Calculations on BaPdAuGa in R3m with r²SCAN yield a θ_D from the mean sound velocity of 180.1 K.

Experimentally, Cu2ZnGeS4 (I-42m) has a Debye temperature of 340 K (polycrystal, from elastic constants, from ultrasonic pulse-echo speeds of sound). With optB88-vdW, we obtain for kesterite Cu2ZnGeS4 in I-4 a θ_D from the mean sound velocity of 338.1 K.

With GGA-PBEsol, we obtain for Nb2NiBi in P21/m a θ_D from the mean sound velocity of 229.9 K.

Calculations on Cr2RuPt in Pmmm with SevenNet-0 (machine-learned potential) yield a θ_D from the mean sound velocity of 298.1 K.

Calculations on LaZn2In in Fm-3m with PET-OMat-S (machine-learned potential) yield a θ_D from the mean sound velocity of 214.2 K.

With r²SCAN, we obtain for Zr3SnN in Cmcm (same cell size and shape as Ti3SnN) a θ_D from the mean sound velocity of 462.0 K.

With r²SCAN, we obtain for Ga2Al4As5P in P3m1 a θ_D from the mean sound velocity of 396.4 K.

Calculations on AuTl in Pnma with HSE yield a θ_D from the mean sound velocity of 83.45 K.

With MACE-MPA-0 (machine-learned potential), we obtain for RhCo3Ni in Imm2 a θ_D from the mean sound velocity of 497.5 K.

Calculations on BaCuPSe4 in I-4 with GGA-PBEsol yield a θ_D from the mean sound velocity of 166.5 K.

With PET-OMAD-S (machine-learned potential), we obtain for B5P2AsSb2 in Imm2 a θ_D from the mean sound velocity of 587.0 K.

With GGA-PBEsol, we obtain for CrRh in Amm2 a θ_D from the mean sound velocity of 482.9 K.

Calculations on Ca2ZnO3 in P-3m1 with PBEsol+D3(BJ) yield a θ_D from the mean sound velocity of 577.8 K.

With GGA-PBEsol, we obtain for AuAlSiSe4 in I-4 a θ_D from the mean sound velocity of 231.0 K.

Calculations on Y2S2Te in P-3m1 with GGA-PBEsol yield a θ_D from the mean sound velocity of 258.3 K.

With GGA-PBEsol, we obtain for Hf2Zr4MnSn2 in Amm2 a θ_D from the mean sound velocity of 286.4 K.

Calculations on BaAl2Hf2O8 in P-3 (same cell size and shape as BaAl2Ti2O8) with GGA-PBEsol yield a θ_D from the mean sound velocity of 233.9 K.

Calculations on Sr3Al2Cd4 in C2/m with GGA-PBEsol yield a θ_D from the mean sound velocity of 228.8 K.

With GGA-PBEsol, we obtain for CsSnI2Br perovskite in P4/mmm a θ_D from the mean sound velocity of 133.4 K.

Calculations on Mg3Al2O6 in R3m with r²SCAN yield a θ_D from the mean sound velocity of 658.8 K.

With GGA-PBEsol, we obtain for Cd3BeSe4 in R3m a θ_D from the mean sound velocity of 201.1 K.

With MACE-MPA-0 (machine-learned potential), we obtain for Gd3HfO in P-4m2 a θ_D from the mean sound velocity of 244.4 K.

With GGA-PBEsol, we obtain for RbNa2Cu3P2 in R-3m a θ_D from the mean sound velocity of 288.8 K.

With GGA-PBEsol, we obtain for PdCu in Pmmn (on the lattice of PdAg) a θ_D from the mean sound velocity of 228.2 K.

Calculations on CsNa2Cl3 in P-3m1 with HSE yield a θ_D from the mean sound velocity of 209.7 K.

With LDA, we obtain for Pb2HgS2Br2 in C2/m (remark: doubtful: it relaxed to a cell whose proportions differ from the given one's by over 8%) a θ_D from the mean sound velocity of 148.8 K.

With r²SCAN, we obtain for RbLiHgTe2 in I-4m2 a θ_D from the mean sound velocity of 138.3 K.

With GGA-PBEsol, we obtain for Mg3LuTi2N3O3 in C2/m a θ_D from the mean sound velocity of 747.1 K.

Calculations on Rb3Nb2S11 in C2/c with GGA-PBEsol yield a θ_D from the mean sound velocity of 160.7 K.

Calculations on ScInGe in Cmcm with HSE yield a θ_D from the mean sound velocity of 286.5 K.

With vdW-DF2, we obtain for Li2HgSiSe4 in I-42m a θ_D from the mean sound velocity of 202.6 K.

Calculations on K5AgO2Se in P4/mmm (same cell size and shape as K5AgO2Po) with HISS yield a θ_D from the mean sound velocity of 218.7 K.